DFT results

cubic ye'elimite (Ca4Al6O12(SO4)) [I-43m] was studied in r2SCAN meta-GGA, where its formation energy from the elements equals -3.07 eV per atom. Experimentally, Ca4Al6O12(SO4) (mainly orthorhombic ye'elimite with minor cubic polymorph, Pcc2) has a formation enthalpy of -8524 kJ/mol, or -3.272 eV/atom (powder, 298.15 K). Zr₁₀AuBi₆ [P3̄1m] was studied in r2SCAN meta-GGA, where its bulk resistivity times mean free path along the axis where the product is largest equals 37.9 ×10⁻¹⁶ Ω m². C₁₁H₁₁BrN₂O₂ [P2₁] was studied in r2SCAN+rVV10, where its electron density-of-states effective mass equals 3.2 m_e, its effective conduction band density of states (300 K) equals 1.5e+20 cm⁻³, its spacing of the two lowest CBs equals 0.00 eV, its hole effective mass equals 6.9 m_e, its density of states effective mass of holes equals 8.3 m_e and its valence band effective density of states Nv at 300 K equals 6e+20 cm⁻³. Within r2SCAN meta-GGA, LaNiPdSb2 [P4/nmm] is found to have a reflectivity at 450 nm of 45 %, a reflectivity at 550 nm of 46 %, a reflectivity at 633 nm of 49 % and a reflectivity at 650 nm of 50 %. Ti₅Mn₂₄ [I4̄3m] was studied in r2SCAN meta-GGA, where its volume per atom equals 14.2 A^3/atom. MgZn2MnO4 [I-42m] was studied in r2SCAN+U, where its bulk modulus B0 equals 135 GPa. C₃₀H₁₄F₁₀ [P1̄] was studied in r2SCAN+rVV10, where its conduction-band effective mass at 10° from [111̄] equals 0.24 m_e, its effective electron mass along a direction 12° from [010] equals 3.9 m_e and its me* at 22° from a equals 6.7 m_e. Within r2SCAN meta-GGA, ScZr₂AlC [P4/mmm] is found to have an ε″ (interband, 3 eV) of 19 and an ε″ (interband, 5 eV) of 7.2. Within r2SCAN meta-GGA, RaHf(BO₃)₂ [R3̄c] is found to have a valence-band separation Ev1 − Ev2 of 0.00 eV. Within r2SCAN meta-GGA, Zr₄SnC₂ [Cmcm] is found to have an ε″ (interband, 0.5 eV) of 41, an ε″ (interband, 0.75 eV) of 33, an ε″ (interband, 1 eV) of 25, an ε″ (interband, 1.25 eV) of 20, an ε″ (interband, 1.5 eV) of 16 and an ε″ (interband, 2 eV) of 14. CmRuCu [Imma] was studied in r2SCAN meta-GGA, where its calculated band gap equals 0.00 eV. CeThN₃H [P3m1] was studied in r2SCAN meta-GGA, where its volume per atom equals 13.8 A^3/atom.